Computed values

tetragonal B2NP (space group P-4m2), under an applied pressure of 2 GPa / GFN1-xTB (tight binding) / calculated minimum vertical band gap: 3.378 eV
cubic AlTiIrTa (space group F-43m) / PBEsol+DMFT (remark: not the ground state) / max. long-lived d moment (PM state): 1.390 μB / maximum equal-time d-shell moment: 2.030 μB
tetragonal CdLi2I4 (space group I-42m) / B3LYP+SOC / lowest zone-centre optic mode frequency (negative when imaginary): 37.59 cm-1
rock-salt InN (space group Fm-3m), +0.5% uniaxial strain along [111] / r²SCAN+rVV10 / volume per atom: 12.6 Å^3/atom [experimental value: unstrained InN (P63mc): volume 15.39 Å³/atom (diffraction)]
La2Ni4ZnGe3 (space group P-4m2) / MACE-MPA-0 (machine-learned potential) / volume per atom: 17.4 Å^3/atom
monoclinic CdMgS2 (space group Pc) / PBEsol / ω_max(Γ) of the simulation cell: 366.6 cm-1
open-framework Si (Si24), shear strain of +1.12% between the [010] and [001] directions / TASK / calculated bandgap: 0.92 eV [experimental value: unstrained Si (Si24, Cmcm): band gap 1.35 eV (quasi-direct)]
tetragonal PbAuTeF (space group P4/nmm), under an applied pressure of 6 GPa / PET-OMat-S+D3(BJ) (machine-learned potential) / volume per atom: 20.1 Å^3/atom
tetragonal GaCs2Cl5 (space group I4mm) / HSE06 (remark: doubtful: it includes the strain energy of another functional's geometry) / heat of formation: -1.74 eV atom⁻¹
trigonal Ga3NAs2 (space group P3m1), +2.4% biaxial strain parallel to (10-10) / r2SCAN / volume per atom: 19.4 Å^3/atom
rhombohedral Al3GaSc4N8 (space group R3m) / HSE06 / volume per atom: 9.9 Å^3/atom
cubic perovskite FeBaO3 / HISS / calculated bandgap: 0.00 eV
GaSiSb (space group P-3m1) / r²SCAN+SOC / heat of formation: -0.01 eV atom⁻¹
trigonal Si2GeSn (space group P3m1), -3% biaxial strain parallel to (10-10) / WC / volume per atom: 23.4 Å^3/atom
orthorhombic Y2La2O4TeSe (space group Amm2), -1% biaxial strain parallel to (001) / PBEsol / calculated minimum vertical band gap: 2.236 eV
monoclinic Sn3Ge3SiC (space group Pm) / PET-OMAD-S (machine-learned potential) / compression modulus: 32 GPa
rhombohedral HgLi4P2 (space group R-3m) / PET-OMAD-S (machine-learned potential) (remark: without LO-TO splitting) / highest phonon wavenumber at q = 0 (without LO–TO splitting): 401 cm-1
CoN (space group F-43m), -1.5% uniaxial strain along [110] / PET-OMAD-S (machine-learned potential) (remark: without LO-TO splitting) / highest phonon wavenumber at q = 0 (without LO–TO splitting): 627 cm-1
cubic PdIrHfSc (space group F-43m) / mBEEF / heat of formation: -0.97 eV atom⁻¹
orthorhombic InYO3 / r2SCAN / lowest zone-centre optic mode frequency (negative when imaginary): 46.13 cm-1 / ⟨ε∞⟩: 4.222 / orientationally averaged refractive index in the long-wavelength limit: 2.055
Ta2V2CN (space group P3m1) / PBEsol / density of states within about 0.2 eV of the Fermi energy: 0.434 states/eV per atom / Voigt–Reuss–Hill shear modulus: 131.2 GPa / modulus of elasticity (Hill average): 335.9 GPa / C11: 473.6 GPa / C12: 146.3 GPa / C13: 146.4 GPa
tetragonal SnZnCs2Te4 (space group I-42m) / r2SCAN / lowest zone-centre optic mode frequency (negative when imaginary): 39.66 cm-1
La2Co2SnSi (space group P4mm) / PBEsol (remark: doubtful: it relaxed to a cell whose proportions differ from the given one's by over 8%) / magnetization M: 0.14 μB per atom
3C-SiC (space group F-43m), +0.5% biaxial strain in the (110) plane / HSE06 / calculated bandgap: 2.19 eV [experimental value: unstrained SiC (β (cubic, diamond-type), F-43m): band gap 2.2 eV]
orthorhombic Al3P2As (space group Imm2) / optB88-vdW / calculated minimum vertical band gap: 1.680 eV
3R-NbSe2 / optB88-vdW / density of states within about 0.2 eV of the Fermi energy: 1.000 states/eV per atom / mean carrier speed at the Fermi energy: 2.177 10⁵ m/s
La2NiSi (space group R3m), on the lattice of La2NiGa / PBEsol / ρ(300 K): 89.1 uOhm cm
hexagonal La2LiC3O9F (space group P-6m2) / HISS / calculated bandgap: 6.89 eV
CaZrGeO5 (space group C2/c), +1.6% biaxial strain in the (001) plane / DD-RSH-CAM / calculated minimum vertical band gap: 7.305 eV
trigonal LaCaNaF6 (space group P3) / HSE06 / calculated minimum vertical band gap: 9.564 eV
monoclinic Y4Se3STe2 (space group C2) / r2SCAN / ω_max(Γ) of the simulation cell: 265.4 cm-1 / E_mix (ref. Y2Se2Te and Y2S2Te, both Immm): 4.114 meV atom⁻¹
monoclinic Th4N4Cl3F (space group Cm) / r2SCAN / heat of formation: -2.56 eV atom⁻¹